DFT results

With LDA, we obtain for the (10-10) face of hexagonal zirconium indium nitride (Zr2InN) in P6_3/mmc an electron work function of 3.95 eV. With r2SCAN, we obtain for rhombohedral calcium rhodium boride (Ca3Rh7B2) in R-3m a volume per atom of 15.6 Å³/atom. With r2SCAN+rVV10, we obtain for cubic Mg-Ni compound MgNi2 in Fd-3m an E_f of -0.14 eV per atom. Experimentally, MgNi2 (MgNi2 type (C36), P63/mmc) has a formation enthalpy of -55.3 kJ/mol (298 K). Calculations on the (310) face of orthorhombic titanium tin oxide (Ti2SnO6) in Pnnm with r2SCAN yield a γ_surf of 1.08 J/m². With a hybrid's calculation of manganese's light (HSE06 ΔSCF on r2SCAN+U's structure, scaled to measurement), we obtain for orthorhombic MgMoTeO6 (magnesium tellurite molybdate) in P2_12_12 a Mn²⁺ photoluminescence (PL) energy of 1.887 eV. Calculations on tetragonal Li-Sr-Ca compound LiSrCa2 in P4mm with r2SCAN yield a density of 1.77 g/cm^3, a signed distance to the hull of all other phases (positive above) of 28 meV atom⁻¹, a crystal binding energy relative to isolated atoms of 1.87 eV per atom and a DOS(E_F) of 1.00 per eV per atom. With r2SCAN+U, we obtain for Na32Mn7NbO32 in P1 a volume per atom of 13.5 Å³/atom. With r2SCAN+rVV10, we obtain for orthorhombic Sc-Ni-In-Sn compound Sc2NiIn2Sn4 in Cmmm a volume per atom of 21.9 Å³/atom.